Computed values

1. sodium germanate (Na₂GeO₃) [C2/m]: r2SCAN volume 10 Å³ per atom; vs experimental value: Na2GeO3 (Cmc21): volume = 13.78 Å³/atom (diffraction)